DFT results

HSE06 hybrid DFT gives RbCd4P2Bi (R-3m) a volume of 28.4 Å³/atom.
RPA@r2SCAN predicts that TiRhAs (F-43m, no. 216) has a formation energy of -0.92 eV/atom.
HSE06 hybrid DFT predicts that Rb2CsKAg4S4 (C2/m, no. 12) ((100) plane strained biaxially by +1%) has a calculated smallest direct gap of 1.348 eV, an energy relative to the unstrained cell of 1.699 meV/atom and a mean in-plane stress, positive in tension of 0.966 GPa.
vdW-DF-cx gives WMoS4 (P-6m2, no. 187) ((0001) plane strained biaxially by +3%) a calculated band gap of 0.46 eV. Experimentally, unstrained WMoS4 (alloy, P63/mmc) has a band gap of 1.4 eV (photoluminescence at ambient conditions).
r2SCAN meta-GGA gives Na4Be4AsP3 (I4mm) (at 6 GPa) a volume of 14.7 Å³/atom.
HSE06 hybrid DFT predicts that Co3InAl2 (P4/mmm, no. 123) (remark: without LO-TO splitting) has a highest zone-center phonon frequency of 422 cm-1.
PET-OMat-S (machine-learned potential) gives KBaTi2O6 (Fm-3m, no. 225) a longitudinal speed of sound in a polycrystal of 7.540 km/s, a transverse speed of sound in a polycrystal of 4.394 km/s and an elastic Debye temperature of 619.8 K.
DFT (PBEsol) gives BaEu4Li (P4/mmm, no. 123) an elastic constant C13 of 11.40 GPa, an elastic constant C33 of 20.90 GPa, an elastic constant C44 of 14.98 GPa, a largest spin moment on one atom of 7.327 μB, a Poisson's ratio (Hill average) of 0.218 and a longitudinal speed of sound in a polycrystal of 2.243 km/s.
DFT-LDA gives SnGe2Si3N8 (R-3m, no. 166) a volume of 9.4 Å³/atom.
r2SCAN meta-GGA gives BaCdTe2 (I-4m2, no. 119) (at the lattice parameters of BaCuTe2) a calculated band gap of 0.00 eV.
PET-MAD-S 1.6 (machine-learned potential) predicts that Zr3GaC (Pm-3m, no. 221) has a shear modulus (Hill average) of 80.23 GPa, a Young's modulus (Hill average) of 199.3 GPa, an elastic constant C11 of 267.0 GPa, an elastic constant C12 of 59.53 GPa, an elastic constant C44 of 67.50 GPa and a Poisson's ratio (Hill average) of 0.242.
SCAN+rVV10 predicts that silver metaborate (AgBO2) (I-42d, no. 122) (remark: doubtful) has a hole mass (harmonic mean over directions) of 2.300 m_e.
MS-B86bl predicts that MgTaCo2 (P4/mmm, no. 123) (+1.6% (001) biaxial strain, out-of-plane dimension fixed) has a density of states within about 0.2 eV of the Fermi level of 0.540 states/eV per atom, a mean Fermi velocity of 3.671 10⁵ m/s, a spin polarisation near the Fermi level of 25.32 % and a largest spin moment on one atom of 0.999 μB.
DFT (PBEsol) predicts that SrCdSi (P63/mmc, no. 194) (remark: without LO-TO splitting) has a highest zone-center phonon frequency of 277 cm-1.
DFT-LDA gives ZrPtPdMg (F-43m, no. 216) a formation energy of -0.86 eV/atom.
AK13 gives SrMg2Ti2O7 (Imm2) a mean electronic relative permittivity of 4.485 and a long-wavelength refractive index (mean over directions) of 2.118.